{"formula": "In3GaSe3S", "sg": "P3m1", "xc": "SevenNet-l3i5+D3(BJ) (machine-learned potential)", "E_form [eV per atom]": -0.52}
{"formula": "cubic SrSnO3", "sg": "Pm-3m", "xc": "PBEsol", "calculated electronic band gap [eV]": 1.30, "expt.": "SrSnO3 (Pnma): band gap 4.1 eV"}
{"formula": "lithium gold germanide (Li2AuGe)", "sg": "F-43m", "case": "+1.6% uniaxial strain along [001]", "xc": "PET-OMAD-S (machine-learned potential)", "volume [Å3/atom]": 14.5, "expt.": "unstrained Li2AuGe (F-43m): volume 14.68 Å³/atom (diffraction)"}
{"formula": "W4Se5Te3", "sg": "P3m1", "case": "-0.75% biaxial strain in the (0001) plane", "xc": "PET-MAD-S 1.6+D3(BJ) (machine-learned potential)", "volume [Å3/atom]": 22.1}
{"formula": "MgCd5S6", "sg": "P31m", "xc": "r2SCAN", "lattice parameter along the a axis [angstrom]": 7.170, "length of lattice vector c [angstrom]": 6.725, "density ρ [g/cm^3]": 4.319, "mean nearest-neighbour distance [angstrom]": 2.504, "shortest center-to-vertex distance in the Mg coordination polyhedron [angstrom]": 2.446, "distance from Mg to its farthest first-shell neighbor [angstrom]": 2.450}
{"formula": "sodium lithium telluride (NaLiTe2)", "sg": "P3m1", "xc": "PBEsol", "remark": "doubtful", "density of states N(E) averaged over approximately E_F ± 0.2 eV [states/eV per atom]": 0.059}
{"formula": "Hg3SeTe2", "sg": "P3m1", "case": "on the lattice of Cd3SeTe2", "xc": "PET-OMAD-S (machine-learned potential)", "G_VRH [GPa]": 11.28, "Hill-averaged Young's modulus [GPa]": 31.30, "second-order elastic constant C11 [GPa]": 65.92, "second-order elastic constant C12 [GPa]": 37.85, "second-order elastic constant C13 [GPa]": 33.90, "second-order elastic constant C33 [GPa]": 72.61}
{"formula": "MgCd2ZnS4", "sg": "Pmmm", "case": "at 3 GPa", "xc": "PBE", "calculated electronic band gap [eV]": 0.24}
{"formula": "SnSi5C2Ge4", "sg": "Cm", "xc": "GFN1-xTB (tight binding)", "volume [Å3/atom]": 19.0}
{"formula": "CdI2-type MnI2", "xc": "LDA", "remark": "not the ground state; without LO-TO splitting", "ω_max(Γ) [cm-1]": 193}
{"formula": "cubic Li3Bi", "sg": "Fm-3m", "case": "+2.4% biaxial strain in the (001) plane, other dimensions held", "xc": "PBEsol", "remark": "doubtful", "directional harmonic mean hole mass ⟨1/m_h*⟩⁻¹ [m_0]": 0.219}
{"formula": "cadmium zinc selenide (CdZnSe2)", "sg": "P3m1", "xc": "PBEsol", "minimum optical phonon frequency ω_min at the Γ point (imaginary modes negative) [cm-1]": 39.87}
{"formula": "In3GaSe4", "sg": "P3m1", "case": "+1% uniaxial strain along [0001]", "xc": "PET-OMAD-S+D3(BJ) (machine-learned potential)", "volume [Å3/atom]": 26.5}
{"formula": "wurtzite AlSb", "sg": "P63mc", "xc": "PBE+D3", "volume [Å3/atom]": 29.8, "expt.": "AlSb (F-43m): volume 28.86 Å³/atom (diffraction)"}
{"formula": "FeMnPtNi intermetallic", "sg": "Pmmm", "case": "+3% biaxial strain in the (001) plane", "xc": "PBEsol", "calculated electronic band gap [eV]": 0.00}
{"formula": "SnSi7", "sg": "P3m1", "case": "+2% biaxial strain in the (0001) plane, other dimensions held", "xc": "PBEsol", "mean nearest-neighbour distance [angstrom]": 2.402, "shortest center-to-vertex distance in the Sn coordination polyhedron [angstrom]": 2.527, "distance from Sn to its farthest first-shell neighbor [angstrom]": 2.607}